## YMgGe in Cmcm
LDA results
mean atomic volume: 21.3 Å^3/atom

## GaInO3 in #194
LDA results
mean atomic volume: 11.2 Å^3/atom
lab value: volume = 11.42 Å³/atom (diffraction)

## FePbO3 in #221
PBEsol results
mean atomic volume: 11.2 Å^3/atom

## NiCoFe2 in #99, uniaxial strain ∥ [110]: +3%
PBEsol results
mean atomic volume: 11.1 Å^3/atom

## MgAl in P4/mmm
MS2 results
mean atomic volume: 18.8 Å^3/atom

## Ge3SiO8 in #12, uniaxial strain ∥ [001]: -2.4%
PET-OMAD-S+D3(BJ) (machine-learned potential) results
mean atomic volume: 8.8 Å^3/atom

## SnSi3O8 in #115
rigid-ion Morse (force field) results
mean atomic volume: 19.6 Å^3/atom

## HfZrCl8 in P2, +1% biaxial strain in the (100) plane
PBE+D3(BJ) results
mean atomic volume: 27.7 Å^3/atom

## wurtzite MgO in P63mc
PBEsol results
mean atomic volume: 11.9 Å^3/atom
lab value: MgO (Fm-3m): volume = 9.33 Å³/atom (diffraction)

## Cs2Co2P2O7 in Imm2
PBE+U results
mean atomic volume: 17.9 Å^3/atom

## SnSi3 in #156, uniaxial strain ∥ [11-20]: +1.6%
PET-OMAD-S (machine-learned potential) results
mean atomic volume: 23.4 Å^3/atom

## NiPtFe2 in #139
EAM (force field) results
mean atomic volume: 11.8 Å^3/atom

## Ge3C5 in #215
PBE results
mean atomic volume: 10.5 Å^3/atom

## AlGa3In2P6 in #8, +0.8% biaxial strain parallel to (100)
PBEsol results
mean atomic volume: 22.1 Å^3/atom

## InLiPCl in #160, 4 GPa
PBE+D3(BJ) results
mean atomic volume: 19.2 Å^3/atom

## BaBiO2Cl in Cmcm, +2% biaxial strain in the (001) plane
PET-OMat-S (machine-learned potential) results
mean atomic volume: 23.9 Å^3/atom